DFT results

SRO (Cmmm, no. 65)
functional: r²SCAN
bulk modulus: 155 GPa
lab value: SrRuO3 (Pnma): bulk modulus = 171.7 GPa (polycrystal, 97% dense, ultrasonic pulse-echo)

Ba5Bi2OSe (P4/mmm, no. 123)
functional: r2SCAN+rVV10
bulk modulus: 36 GPa

Ba2CaOsO6 (Fm-3m, no. 225)
functional: r²SCAN
bulk modulus: 125 GPa

Sr2MgAu (Amm2, no. 38)
functional: r²SCAN
bulk modulus: 27 GPa

Mg3Zr2TiN6 (C2/m)
functional: r²SCAN
bulk modulus: 196 GPa

ordered Hf1.5Zr0.5Zn (P4/mmm, no. 123)
functional: r²SCAN
bulk modulus: 114 GPa

MgBeO2 (Pna21, no. 33)
functional: r²SCAN
bulk modulus: 167 GPa

Ca3LaMn4O12 (Pm, no. 6)
functional: r2SCAN+U
bulk modulus: 183 GPa